When paraelectric lithium niobate is calculated with GGA-PBEsol, the V/N is 10.6 A^3/atom. When LiNbO3 (R-3c) is measured, the volume is 10.29 Å³/atom (diffraction). We ran HSE06@PBE on S4Tl2ZnZr (C2/m, monoclinic) (+1% equibiaxial strain in (001)) and found that its calculated E_g is 1.71 eV. We ran PET-MAD-S 1.6 (machine-learned potential) on Ga3AlN2P2 (P3m1) and found that its B_0 is 118 GPa. We ran DFT-LDA on Ge2Sc2Te5 (P-3m1, trigonal) (-1.6% equibiaxial strain in (10-10)) and found that its E(ε) − E(0) is 3.940 meV/atom and its average in-plane stress (tensile positive) is -1.509 GPa. When Cu2NiZn (P4/mmm, tetragonal) is calculated with GGA-PBE, the lattice parameter a is 3.598 Å, the length of lattice vector c is 3.699 Å, the density ρ is 8.711 g/cc and the mean nearest-neighbor separation is 2.544 Å. Measurements on it find a = 3.635, c = 3.635 Å. We ran PET-OMAD-S+D3(BJ) (machine-learned potential) on ordered In0.5Ga1.5O3 (R3, rhombohedral) (+3% equibiaxial strain in (0001)) and found that its E(ε) − E(0) is 22.71 meV/atom and its average in-plane stress (tensile positive) is 11.43 GPa. We ran GGA-PBEsol on Co2Ni3Si10 (R-3m, rhombohedral) (+1.6% equibiaxial strain in (0001)) and found that its V/N is 13.0 A^3/atom. We ran DFT-LDA on BrINi (R3m, rhombohedral) (+2% equibiaxial strain in (0001)) and found that its net magnetization is 0.00 μB per atom. We ran PBE+D2 on CaMn2S3 (P-3m1, trigonal) and found that its D(E) averaged from about 0.2 eV below to about 0.2 eV above E_F is 0.304 states/eV per atom, its spin polarization around the Fermi energy is 37.01 % and its largest atomic spin magnetic moment is 4.216 μB. We ran GGA-PBEsol on ordered Mg0.25Zn0.75O (P3m1, trigonal) (-2% equibiaxial strain in (0001)) and found that its strain component in the direction normal to (0001) is 2.033 %. When zirconia (ZrO2) (Pbcn, orthorhombic) is calculated with r²SCAN, the V/N is 12.5 A^3/atom. In experiments on ZrO2 (P21/c), the volume is 11.74 Å³/atom (diffraction). We ran r²SCAN on In4BP5 (Cm) (-1% biaxial strain in the (001) plane) and found that its lattice parameter a is 12.99 Å, its b is 3.920 Å, its length of lattice vector c is 9.801 Å, its density ρ is 4.696 g/cc, its mean nearest-neighbor separation is 2.322 Å and its minimum first-shell coordination distance d_min of In is 2.505 Å. When an isolated sheet of ordered SnSe0.5S1.5 (+1.5% equibiaxial in-plane strain) is calculated with GGA-PBE, the E(ε) − E(0) is 4.533 meV/atom and the mean in-plane 2D stress (positive = tensile) is 1.152 N/m. When D022 niobium trialuminide (I4/mmm, tetragonal) (1.5 GPa) is calculated with GGA-PBE, the V/N is 15.8 A^3/atom. We ran DFT-LDA on Ag2Lu (I4/mmm, tetragonal) (remark: doubtful: it includes the strain energy of another functional's geometry) and found that its ΔE_f is -0.31 eV per atom. We ran SevenNet-0+D3(BJ) (machine-learned potential) on zirconium silicate (ZrSiO4) (F222, orthorhombic) and found that its ΔE_f is -2.94 eV per atom. In experiments on ZrSiO4 (zircon, I41/amd), the formation enthalpy is -2033.4 kJ/mol. When GaH2Te2Y (Pmm2, orthorhombic) is calculated with r²SCAN, the D(E) averaged from about 0.2 eV below to about 0.2 eV above E_F is 0.187 states/eV per atom. When C2SiTi (P63mc, hexagonal) is calculated with GGA-PBE, the B_0 is 178 GPa. When YTaO4 (P-4m2) (at 4 GPa) is calculated with GGA-PBE, the calculated lowest direct band-gap energy E_dir is 2.973 eV. Measurements on YTaO4 (C2/c) at ambient pressure find a band gap of 5.0 eV (transmittance). When CGeSn4 (Imm2, orthorhombic) is calculated with GGA-PBE, the V/N is 26.9 A^3/atom. When AlLi3SrTe4 (P-43m, cubic) (+2% equibiaxial strain in (001)) is calculated with HSEsol, the calculated lowest direct band-gap energy E_dir is 2.001 eV. When an isolated sheet of BiBr6In is calculated with HSE, the CBM depth below vacuum is 3.77 eV. When TiGe2TaO6 (Fm-3m) is calculated with GGA-PBEsol, the D(E) averaged from about 0.2 eV below to about 0.2 eV above E_F is 0.431 states/eV per atom. We ran GGA-PBE on V2Co3Cu3 (C2/m) (-1.5% uniaxial strain along [001]) and found that its V/N is 11.5 A^3/atom. We ran GGA-PBE on niobium dioxide (NbO2) (I41/amd, tetragonal) (9 GPa) and found that its V/N is 11.5 A^3/atom. In experiments on NbO2 (I41/a) at ambient pressure, the volume is 11.59 Å³/atom (diffraction). We ran PET-MAD-S 1.6 (machine-learned potential) on CsI2Tl (P-3m1, trigonal) and found that its Voigt–Reuss–Hill shear modulus is 4.90 GPa, its E_VRH is 12.98 GPa, its elastic modulus C11 is 14.98 GPa, its elastic modulus C12 is 10.16 GPa, its elastic modulus C13 is 10.14 GPa and its elastic modulus C33 is 20.59 GPa. We ran GGA-PBE on Nb3O8Zr (Pmm2, orthorhombic) (remark: doubtful: it includes the strain energy of another functional's geometry) and found that its ΔE_f is -2.67 eV per atom. We ran GGA-PBE on MgLa2TiO6 (R-3) (on the lattice of MgLa2WO6) and found that its calculated lowest direct band-gap energy E_dir is 2.850 eV. We ran GGA-PBEsol on ordered CuCl0.75Br0.25 (P3m1, trigonal) (uniaxial strain ∥ [1-100]: +2.4%) (remark: doubtful) and found that its average lateral strain is -0.955 %. When O6PbSnSr2 (P4mm, tetragonal) is calculated with GGA-PBEsol (remark: doubtful), the D(E) averaged from about 0.2 eV below to about 0.2 eV above E_F is 0.020 states/eV per atom. When PbSiC2 (P-4m2) (on the lattice of SnSiC2) is calculated with HSE06@PBE, the calculated lowest direct band-gap energy E_dir is 2.207 eV. We ran GGA-PBE on Ag2BrF (P4/nmm, tetragonal) (remark: doubtful) and found that its average electron effective mass is 0.28 m_0.